Calculated properties

| Formula | Space group | System | experiment | Theory | Calculated VBM–CBM gap [eV] |
|---|---|---|---|---|---|
| CdBiSbO$_{6}$ | P312 | - | - | HSE06 hybrid DFT | 2.21 |
| YbNi2P2 | I4/mmm | - | - | r2SCAN meta-GGA | 0.00 |
| BaP$_{3}$ | C2/m | - | - | HSE06 hybrid DFT | 1.13 |
| In$_{2}$BeTe$_{4}$ | I$\bar{4}$ | - | - | rev-vdW-DF2 | 0.88 |
| potassium iodide | P6$_{3}$/mmc | - | KI (rocksalt, Fm-3m): band gap 6.2 eV | HSE06 hybrid DFT | 4.78 |
| Na2W2O7 | Cmc21 | - | - | r2SCAN meta-GGA | 2.65 |
| BiCsKrF$_{6}$ | F$\bar{4}$3m | - | - | HSE06 hybrid DFT | 4.91 |
| CrNa$_{2}$Cl$_{4}$ | Ibam | - | - | r²SCAN+U | 2.96 |
| nickel orthotellurate | R3 | - | optical gap 2.6 eV (roughly, the onset of strong interband transitions, at 4.2 and 300 K, from optical transmittance, on a single crystal) | r²SCAN+U | 2.37 |
| NaH2SO4(HSO4) | P1 | - | - | HSE06 hybrid DFT | 7.87 |
| HgCu$_{2}$S$_{2}$ | C2 | - | - | r2SCAN meta-GGA | 0.71 |
| zirconium triiodide | Pmmn | - | - | r²SCAN+rVV10 | 0.26 |
| CoO | R-3m | - | - | r²SCAN+U | 0.00 |
| TaTiThBiO$_{8}$ | I$\bar{4}$ | - | - | HSE06 hybrid DFT | 4.81 |
| ScLiRb$_{2}$Sb$_{2}$ | P$\bar{4}$m2 | - | - | r2SCAN meta-GGA | 1.53 |
| CuBaN | I4/mmm | - | - | r2SCAN meta-GGA | 0.00 |
| CaTlI$_{3}$ | Pnma | - | - | HSE06 hybrid DFT | 4.13 |
| AuCuCs$_{2}$Se$_{6}$ | C2 | - | - | HSE06 hybrid DFT | 1.35 |
| kyawthuite (bismuth antimonate) | C2/c | - | - | DD-r²SCANH with spin-orbit coupling | 4.84 |
| ThCu$_{2}$BaTe$_{4}$ | Cm | - | - | HSEsol | 1.21 |
| Hg$_{3}$Lu$_{2}$Sr$_{2}$O$_{8}$ | R$\bar{3}$m | - | - | DD-r²SCANH with spin-orbit coupling | 4.59 |
| Ti$_{2}$SiO$_{6}$ | P4$_{2}$/mnm | - | - | GGA-PBE | 1.43 |
| GaAsO$_{3}$ | P2$_{1}$ | - | - | HSE06 hybrid DFT | 4.92 |
| SrGaO(BO3) | R3 | - | - | DD-r²SCANH with spin-orbit coupling | 6.91 |
| PdAgNaBr$_{6}$ | R3 | - | - | HSE06 hybrid DFT | 1.43 |
| Sn$_{2}$TlCsSe$_{6}$ | P$\bar{3}$1m | - | - | HSEsol | 1.30 |
| PdRb$_{2}$P$_{2}$ | Cmcm | - | - | HSE06 hybrid DFT | 1.80 |
| H$_{6}$O$_{2}$KAl$_{3}$F$_{12}$ | R$\bar{3}$m | - | - | GW (G₀W₀@r²SCAN) | 12.48 |
| ThSrF$_{6}$ | P$\bar{6}$ | - | - | DD-r²SCANH with spin-orbit coupling | 12.58 |
| Re$_{2}$TaB$_{6}$ | R$\bar{3}$m | spin-paired calculation | - | r2SCAN meta-GGA | 0.00 |
| BiBaCs | P4/nmm | - | - | r²SCAN+rVV10 | 1.01 |
| Cs2HgI4 | P21/m | - | - | r2SCAN meta-GGA | 2.39 |